Calculated properties

At the rVV10 level, orthorhombic stannous selenide in Pnma shows a volume of 28.9 Å³ per atom. Experiment gives SnSe (Fm-3m) a volume of 27.27 Å³/atom (diffraction).

At the r²SCAN level, AuNCO in R-3 (under 4 GPa pressure) shows a calculated band gap of 2.06 eV.

At the M06-2X level, Cd$_5$HgSe$_4$Te$_2$ in P3m1 (+4.5% strain applied along the [11-20] axis) shows a calculated smallest direct gap of 2.858 eV.

According to M08-HX, magnesium monosulfide in Pmmn (keeping the MgSe lattice) has a calculated band gap of 5.52 eV.